CoVO$_4$ [#63] was studied in r2SCAN, where its enthalpy of formation equals -2.0 eV atom⁻¹. LiPd$_3$ [#221] was studied in r2SCAN, where its total magnetic moment per atom equals 0.0 Bohr magnetons per atom. EuZnIO$_6$ [#149] was studied in r2SCAN, where its total magnetic moment per atom equals 0.7 Bohr magnetons per atom. MnS$_2$ [#227] was studied in r2SCAN+rVV10, where its mean atomic volume equals 18 A^3/atom. As measured, MnS2 (Pa-3) has a volume of 18.76 Å³/atom (diffraction). C15 TaV2 [Fd-3m] was studied in r2SCAN, where its calculated electronic band gap equals 0.0 eV. Experiment gives TaV2 (Fd-3m) a band gap of 0 eV (C-15, a metal, no gap). Within r2SCANh, tetragonal double perovskite WCdSr2O6 is found to have a total magnetic moment per atom of 0.0 Bohr magnetons per atom. KWF$_7$ [#146] was studied in r2SCAN, where its mean atomic volume equals 14 A^3/atom. Li$_3$AuC$_4$ [#12] was studied in DD-r2SCANH with spin-orbit coupling, where its bandgap difference (lowest direct − fundamental, DD-r2SCANH) equals 0.32 eV. K3NaO2 [P42/mcm] was studied in r2SCAN, where its mean atomic volume equals 20 A^3/atom. Ba2VWO6 [R-3m] was studied in r2SCAN+U, where its enthalpy of formation equals -2.8 eV atom⁻¹. Within r2SCAN, Co$_3$Ga [#194] is found to have a ρ$_{calc}$ of 8.99 g/cc, a formation energy ΔE$_{cp}$ relative to the most competing phases of 82 meV atom⁻¹, an atomization energy per atom of 4.27 eV atom⁻¹ and a DOS(E$_F$) of 1.18 per eV per atom. TaWS [#129] was studied in r2SCAN+rVV10, where its ρ$_{calc}$ equals 12.87 g/cc, its atomization energy per atom equals 6.83 eV atom⁻¹ and its DOS(E$_F$) equals 0.569 per eV per atom. SiP$_2$ [#164] was studied in r2SCAN+rVV10, where its ρ$_{calc}$ equals 3.31 g/cc, its formation energy ΔE$_{cp}$ relative to the most competing phases equals 299 meV atom⁻¹, its atomization energy per atom equals 3.84 eV atom⁻¹ and its DOS(E$_F$) equals 0.39 per eV per atom. Within HSE06, LiCa2VN3 [C2/m] is found to have a calculated electronic band gap of 1.8 eV. Within r2SCAN, Rb$_2$ReF$_6$ [#164] is found to have an enthalpy of formation of -2.8 eV atom⁻¹. Within r2SCAN+rVV10, MoTcCl$_7$ [#12] is found to have an enthalpy of formation of -1.1 eV atom⁻¹.